crystal; space group; system; functional; remark; result; measured
SrCaGe; P4/nmm; -; PBEsol; -; "single-crystal elastic constant C44 16.63 GPa; VRH Poisson's ratio 0.253; longitudinal wave velocity of the polycrystalline aggregate 4.047 km/s; S-wave velocity of the polycrystalline material 2.326 km/s; ΘD (elastic) 245.9 K"; -
(110)-oriented Y₂CuGa surface; P4/mmm; t_film = 9.7 Å; HSE06; -; D(E) averaged from about 0.2 eV below to about 0.2 eV above EF 0.548 states/eV per atom; -
1T-NbS₂; -; point defect Li_{Nb}, 1 in every 9 substituted; rVV10; -; D(E) averaged from about 0.4 eV below to about 0.4 eV above EF 0.425 states/eV per atom; -
Ti₂Nb₃Ru₅; -; (100)-cut slab, thickness ≈ 13 Å, indexed as {211} in the underlying cubic cell, Co substituted for the outermost Ru; PBEsol; -; work function 4.01 eV; -
(110)-oriented MgIn₂Ga surface; I-4m2; t_film = 8.8 Å; PBEsol; -; work function 4.09 eV; -
Ga4PAs2Sb; P-42m; neutral As-on-Sb antisite, 32-atom cell; r²SCAN+D3(BJ)-ATM; -; "calculated largest eigenvalue gap in the neighborhood of the Fermi level 0.613 eV; calculated ε(lowest unoccupied) − ε(highest occupied) 0.613 eV"; -
InAu₂Sb; P-6m2; -; PBEsol; -; formation energy from the elements -0.17 eV atom⁻¹; -
(100)-oriented LaPdAuGe₂ surface; P4/nmm; t_film = 8.8 Å; r²SCAN+SOC; -; work function 4.06 eV; -
Ca₂Cu₃; P-3m1; -; vdW-DF-cx; without LO-TO splitting; maximum zone-center phonon frequency (no LO-TO splitting) 251 cm⁻¹; -
cubic BaSi₂; -; point defect Siᵢ×, 24-site supercell, μ_Si at the Si-rich limit; LDA; doubtful: it includes the strain energy of another functional's geometry; energy of formation 1.80 eV; -
(001)-oriented Al₅Se₈ surface; F-43m; t_film = 15.6 Å; HISS; -; work function 6.00 eV; -
CaSn₄Se₆; Cmm2; -; PBEsol; -; bulk elastic modulus 51 GPa; -
(100)-oriented SrCrMn₂F₈ surface; Cmmm; t_film = 3.5 Å; HSE06; not the ground state; magnetization M 1.17 μB/atom; -
BaAg10Zn2; P-1; neutral Zn vacancy, 26-atom cell, from the pure elements; rev-vdW-DF2; doubtful: it includes the strain energy of another functional's geometry; energy of formation 0.93 eV; -
ordered Ga₀.₄Al₀.₆P₀.₂As₀.₈; Imm2; -; PBEsol; without LO-TO splitting; maximum zone-center phonon frequency (no LO-TO splitting) 415 cm⁻¹; -
LaRhAgGa₂; P4/nmm; -; PBEsol; -; softest optical mode frequency at q = 0 (negative if unstable) 45.49 cm⁻¹; -
(11-20)-oriented SrBeAsH surface; P3m1; t_film = 4.0 Å; MS-B86bl; doubtful: it includes the strain energy of another functional's geometry; surface energy 0.62 J m⁻²; -
ordered In₀.₃₇₅Ga₀.₁₂₅Al₀.₅N; R-3m; -; PBEsol; -; "calculated largest eigenvalue gap in the neighborhood of the Fermi level 1.422 eV; calculated ε(lowest unoccupied) − ε(highest occupied) 1.422 eV"; -
(110)-oriented GdAu₂In surface; Fm-3m; t_film = 4.9 Å; MS-PBEl; -; magnetization M 1.82 μB/atom; -
BaAg₂AlSe₄; I222; -; PBEsol; -; softest optical mode frequency at q = 0 (negative if unstable) 41.88 cm⁻¹; -
(010)-oriented ordered PbS₀.₇₅Se₀.₂₅ surface; P2₁/m; t_film = 4.2 Å; HSE06; -; VBM depth below vacuum 5.23 eV; -
RbLiSnCl₆; P312; -; HSE12; -; calculated minimum direct band gap 4.950 eV; -
(110)-oriented W₃Cr surface; Fm-3m; t_film = 6.5 Å; SCAN+rVV10; doubtful: it includes the strain energy of another functional's geometry; surface energy 3.82 J m⁻²; -
Mg₃Ru₃Ga₂B; P31m; point defect Si_{Ga}, 1 in every 6 substituted; BEEF-vdW; -; D(E) averaged from about 0.4 eV below to about 0.4 eV above EF 0.429 states/eV per atom; -
In₂TiO₅; Cmcm; point defect Vac_{Ti}×, periodic cell with 32 atoms; TM; doubtful; calculated largest eigenvalue gap in the neighborhood of the Fermi level 1.322 eV; -
PtAg₅; P4/mmm; -; r²SCAN+SOC; doubtful: it includes the strain energy of another functional's geometry; formation energy from the elements 0.00 eV atom⁻¹; -
BaZnAl3; I-4m2; (100) surface, 8.9 Å film; r²SCAN+SOC; -; D(E) averaged from about 0.2 eV below to about 0.2 eV above EF 0.483 states/eV per atom; -
Pd₆NiAg; P4/mmm; point defect Ni_{Pd}× (next to 2 Ag, 2 Ni and 8 Pd), periodic cell with 32 atoms; HSE06; doubtful: the cells may be in different spin or electronic states, so their differences needn't come from the stated change; "D(E) averaged from about 0.4 eV below to about 0.4 eV above EF 0.419 states/eV per atom; degree of spin polarisation around EF -41.23 %; net μ_spin per cell 13.21 μB; largest atomic spin magnetic moment 1.532 μB"; -
TiCoNiZn; F-43m; point defect Ir_{Co}, 1 in every 8 substituted; r²SCAN; -; "D(E) averaged from about 0.4 eV below to about 0.4 eV above EF 0.412 states/eV per atom; degree of spin polarisation around EF 50.72 %"; -
rock salt PbSe; -; point defect Si_{Pb}, 1 in every 16 substituted; HSE06; -; "calculated largest eigenvalue gap in the neighborhood of the Fermi level 0.517 eV; calculated ε(lowest unoccupied) − ε(highest occupied) 0.517 eV"; undoped PbSe (Fm-3m): band gap 0.27 eV (powder, diffuse reflectance)
Sr₃Ga₂As₄; C2/c; point defect Vac_{Ga}×, periodic cell with 36 atoms; evGW0@r²SCAN; -; calculated largest eigenvalue gap in the neighborhood of the Fermi level 0.644 eV; -
B20 CoSi; P213; Au substituting for Si, 1 in 16; PET-OMat-S (machine-learned potential); -; substitution energy 2.71 eV; -